{"compound": "copper cadmium tin sulfide (Cu2CdSnS4)", "space_group": "#42", "method": "r²SCAN+rVV10", "cell volume per atom [Å³ per atom]": 20.9}
{"compound": "Ta2Nb2C3", "space_group": "#8", "method": "PET-OMat-S (machine-learned potential)", "cell volume per atom [Å³ per atom]": 12.6}
{"compound": "ZrGeSi4N8", "space_group": "#1", "method": "SevenNet-l3i5+D3(BJ) (machine-learned potential)", "cell volume per atom [Å³ per atom]": 10.7}
{"compound": "MgGeO2", "space_group": "Pnma", "method": "SevenNet-0 (machine-learned potential)", "cell volume per atom [Å³ per atom]": 14.7}
{"compound": "TiCoGe", "space_group": "P-62m", "method": "MACE-MPA-0 (machine-learned potential)", "cell volume per atom [Å³ per atom]": 13.8}
{"compound": "cesium monofluorophosphate (Cs2PO3F)", "space_group": "#62", "observed": "volume 20.65 Å³/atom (100 K, diffraction)", "method": "SevenNet-0 (machine-learned potential)", "cell volume per atom [Å³ per atom]": 22.2}
{"compound": "Ta", "space_group": "Im-3m", "observed": "volume 18.06 Å³/atom (diffraction)", "method": "PET-OMat-S (machine-learned potential)", "cell volume per atom [Å³ per atom]": 18.2}
{"compound": "Hf2TiS6", "space_group": "#12", "method": "PET-OMat-S+D3(BJ) (machine-learned potential)", "cell volume per atom [Å³ per atom]": 20.5}
{"compound": "SiGeO4", "space_group": "#65", "method": "DFT (PBE)", "cell volume per atom [Å³ per atom]": 8.9}
{"compound": "CoNiCu", "space_group": "#44", "method": "DFT (PBEsol)", "cell volume per atom [Å³ per atom]": 10.7}
{"compound": "In4Ga4P2SbAs5", "space_group": "#42", "method": "DFT (PBE)", "cell volume per atom [Å³ per atom]": 26.6}
{"compound": "MgZnO2", "space_group": "#115", "method": "PBE+D3", "cell volume per atom [Å³ per atom]": 12.1}
{"compound": "zinc sulfate (ZnSO4)", "space_group": "#82", "observed": "ZnSO4 (Pnma): volume 11.55 Å³/atom (diffraction)", "method": "PBEsol+D3(BJ)", "remark": "doubtful: it relaxed to a cell whose proportions differ from the given one's by over 8%", "cell volume per atom [Å³ per atom]": 13.1}
{"compound": "La3Pd2", "space_group": "R-3", "method": "SevenNet-l3i5 (machine-learned potential)", "cell volume per atom [Å³ per atom]": 28.3}
{"compound": "Hf2Se3S3", "space_group": "#6", "method": "PET-MAD-S 1.6+D3(BJ) (machine-learned potential)", "cell volume per atom [Å³ per atom]": 21.9}
{"compound": "diamond-cubic Ge", "space_group": "Fd-3m", "observed": "volume 22.64 Å³/atom (298 K, diffraction)", "method": "r²SCAN+rVV10", "cell volume per atom [Å³ per atom]": 22.8}
{"compound": "chalcopyrite copper indium sulfide", "observed": "volume 21.22 Å³/atom (diffraction)", "method": "DFT (PBE)", "cell volume per atom [Å³ per atom]": 21.9}
{"compound": "B2 iron monoaluminide", "observed": "volume 12.32 Å³/atom (diffraction)", "method": "DFT (PBE)", "cell volume per atom [Å³ per atom]": 12.0}
{"compound": "WMoS2Te2", "space_group": "#8", "method": "r²SCAN+D3(BJ)", "cell volume per atom [Å³ per atom]": 21.1}
{"compound": "Ta2C", "space_group": "R-3m", "observed": "Ta2C (P-3m1): volume 13.77 Å³/atom (293 K, diffraction)", "method": "DFT (PBEsol)", "cell volume per atom [Å³ per atom]": 13.7}
{"compound": "Ta5NbC6", "space_group": "#12", "method": "DFT (PBE)", "cell volume per atom [Å³ per atom]": 11.2}
{"compound": "Bi5SbTe9", "space_group": "Cm", "method": "PET-OMat-S+D3(BJ) (machine-learned potential)", "cell volume per atom [Å³ per atom]": 33.6}
{"compound": "ottemannite tin sesquisulfide", "observed": "volume 23.28 Å³/atom (diffraction)", "method": "PET-OMat-S (machine-learned potential)", "cell volume per atom [Å³ per atom]": 25.4}
{"compound": "CoNiSi4", "space_group": "#12", "method": "DFT (PBEsol)", "cell volume per atom [Å³ per atom]": 12.6}
{"compound": "bismuth oxyselenide (Bi2O2Se)", "space_group": "#139", "observed": "volume 18.49 Å³/atom (diffraction)", "method": "DFT (PBE)", "cell volume per atom [Å³ per atom]": 19.1}
{"compound": "NaBaP", "space_group": "#189", "observed": "volume 28.37 Å³/atom (diffraction)", "method": "r2SCAN meta-GGA", "cell volume per atom [Å³ per atom]": 28.5}
{"compound": "C49 titanium disilicide", "space_group": "#63", "observed": "TiSi2 (Fddd): volume 14.14 Å³/atom (diffraction)", "method": "DFT (PBE)", "cell volume per atom [Å³ per atom]": 14.3}
{"compound": "vacancy-ordered double perovskite cesium tin(IV) iodide", "observed": "volume 43.67 Å³/atom (293 K, diffraction)", "method": "DFT (PBEsol)", "cell volume per atom [Å³ per atom]": 42.8}
{"compound": "InAlPAs", "space_group": "#6", "method": "SevenNet-l3i5 (machine-learned potential)", "cell volume per atom [Å³ per atom]": 24.9}
{"compound": "AgFeAs", "space_group": "#129", "method": "DFT (PBEsol)", "cell volume per atom [Å³ per atom]": 14.8}
{"compound": "InGaAsSb", "space_group": "#160", "method": "r2SCAN meta-GGA", "cell volume per atom [Å³ per atom]": 28.9}
{"compound": "cubic barium stannate", "space_group": "#221", "observed": "volume 13.87 Å³/atom (diffraction)", "method": "revPBE", "cell volume per atom [Å³ per atom]": 15.2}